CdAl2S4 (cadmium aluminum sulfide) (R-3m), at the lattice parameters of MgAl2S4
functional: DD-r2SCANH
calculated minimum direct band gap: 3.332 eV
experiment: unstrained CdAl2S4 (I-4): band gap 3.82 eV (single crystal, 295 K, transmittance and reflectance)

Bi3SbO2Te4 (Cm)
functional: DFT-PBEsol
lowest zone-centre optic mode frequency (negative when imaginary): 30.71 cm-1

TaSi (tantalum silicide) (P213)
functional: rev-vdW-DF2
atomic volume: 16.0 A^3/atom

InSiCN (P3m1)
functional: DD-RSH-CAM
calculated minimum direct band gap: 2.736 eV

intermetallic NiAg4Sn (C2/m)
functional: HSEsol
atomic volume: 16.5 A^3/atom

CsNaLiTaS4 (I-4), at p = 2 GPa
functional: MACE-MPA-0 (machine-learned potential)
atomic volume: 26.6 A^3/atom

intermetallic Mg2LaAg2 (I4/mmm)
functional: vdW-DF-cx
DOS within ~0.2 eV of EF: 0.698 states/eV per atom

τ-MnAl, under uniaxial strain of +1% in the [100] direction, other dimensions fixed
functional: DFT-r2SCAN
remark: without LO-TO splitting
highest optical phonon frequency at Γ: 321 cm-1

anatase TiO2 (I41/amd), +0.75% [100] uniaxial strain
functional: DFT-r2SCAN
strain-induced change in total energy: 0.484 meV/atom
uniaxial stress (tension positive): 1.820 GPa

WVS3Se (P3m1), +0.5% (0001) biaxial strain
functional: HSE06+D3(BJ)
atomic volume: 17.2 A^3/atom

SrMg3SnN4 (strontium magnesium tin nitride) (Cm), under biaxial strain of +2.25% in the (001) plane, other dimensions fixed
functional: DFT-PBEsol
calculated band gap: 0.87 eV

wurtzite GaAs (P63mc), -1% biaxial strain in the (11-20) plane
functional: DFT-HSE06
calculated band gap: 1.38 eV
experiment: unstrained GaAs (F-43m): band gap 1.42 eV (298 K, direct)

CuGeAsS (R3m)
functional: DFT-PBEsol
lowest zone-centre optic mode frequency (negative when imaginary): 61.70 cm-1
average lattice thermal conductivity at room temperature: 17.68 W/m·K
300 K lattice thermal conductivity (LTC) transverse to the c axis: 18.71 W/m·K
isotropic average of the lattice thermal conductivity tensor at room temperature in the absence of isotopic disorder: 18.07 W/m·K

Au3BiSe4 (gold bismuth selenide) (C2/m)
functional: AM05
calculated band gap: 0.00 eV

Tl2Ga2Se3Te (R3m)
functional: HSE06+D3(BJ)
calculated band gap: 0.52 eV

cubic perovskite BaMoO3 (Pm-3m), -3% uniaxial strain along [111]
functional: DFT-PBEsol
remark: without LO-TO splitting
highest optical phonon frequency at Γ: 583 cm-1

NaPN2 (Fd-3m)
functional: DFT-HSE06
calculated band gap: 1.60 eV

intermetallic Ti3Mo2Co (P4/mmm)
functional: PET-OMat-S (machine-learned potential)
atomic volume: 14.9 A^3/atom

cubic BaSi2, under biaxial strain of +2% in the (111) plane, other dimensions fixed
functional: DFT-HSE06
calculated minimum direct band gap: 0.386 eV
strain-induced change in total energy: 8.861 meV/atom
average in-plane normal stress (+ tensile, − compressive): 2.675 GPa
experiment: BaSi2 (Pnma): smallest direct gap 1.39 eV (film, 500 nm, 295 K, direct absorption edge from photocurrent spectrum)

Mg2GaSi (magnesium gallium silicide) (Amm2)
functional: DFT-PBEsol
remark: without LO-TO splitting
highest optical phonon frequency at Γ: 338 cm-1

Cu2CdSiS2Te2 (C2), under uniaxial strain of +2% in the [001] direction, other dimensions fixed
functional: DFT-HSE06
remark: without LO-TO splitting
highest optical phonon frequency at Γ: 474 cm-1

COSe (R3m), at the lattice parameters of COS
functional: DSH
calculated minimum direct band gap: 7.099 eV

ordered Hf0.5Zr0.5V5 (C2/m)
functional: MACE-MPA-0 (machine-learned potential)
atomic volume: 15.0 A^3/atom

Al7P2As3N2 (R3m)
functional: DFT-PBEsol
heat of formation: -0.45 eV per atom